DFT results

Compound, Space group, System, Theory, Remark, Result, lab value
Ni3Ag3O4, #166, -, PBEsol+SOC, -, DOS within ~0.2 eV of E_F 0.709 states/eV per atom; highest spin moment of any atom 0.307 μB; magnitude of the largest atomic orbital magnetic moment 0.011 μB, -
Ba2CN2BrI, Cm, -, r2SCAN meta-GGA, -, min. Br–1NN distance 3.269 angstrom; longest Br–neighbour distance in the first coordination sphere 3.280 angstrom, -
CoPt2Sn, #123, -, DFT (PBEsol), not the ground state, DOS within ~0.2 eV of E_F 0.695 states/eV per atom; ⟨v_F⟩ 1.977 10⁵ m/s; spin polarization near the Fermi level -63.28 %; VRH shear modulus G 92.38 GPa; Hill-averaged Young's modulus 242.7 GPa; C11 308.9 GPa, -
NbCu2Ag, P4/mmm, -, r2SCAN+SOC, -, cell volume per atom 14.6 Å³ per atom, -
Mg4ZnCu3, P4/mmm, -, DFT (PBEsol), without LO-TO splitting, highest phonon wavenumber at q = 0 (without LO–TO splitting) 293 cm⁻¹, -
YBiO4, #13, -, r2SCAN meta-GGA, -, effective mass of electrons 0.39 m_0, -
PbZnS2, Pmn21, -, AK13, -, average electronic part of the relative permittivity 5.969; directionally averaged long-wavelength refractive index 2.443, -
Ca3NSb, #194, -, DFT-LDA, -, cell volume per atom 22.7 Å³ per atom, Ca3NSb (Pm-3m): volume = 22.87 Å³/atom (diffraction)
NaTl3Br4, #65, +3% [010] uniaxial strain, r2SCAN0+SOC, "doubtful: the k-points may have missed a band edge, or a crossing of bands", theoretical smallest direct gap 3.416 eV, -
Sn4TiS4Se6, #156, -, CAM-B3LYP, -, theoretical smallest direct gap 3.659 eV, -
magnesium molybdate (MgMoO4), #63, -, PET-OMAD-S (machine-learned potential), -, lowest ω_opt(Γ) (< 0 if imaginary) 101.0 cm⁻¹; mean κ_lat (T = 300 K) 7.666 W/mK; average κ_L at room temperature (isotopically pure) 7.854 W/mK, -
Hf3Co2Cu, P4/mmm, -, MS-PBEl, -, enthalpy of formation -0.30 eV atom⁻¹, -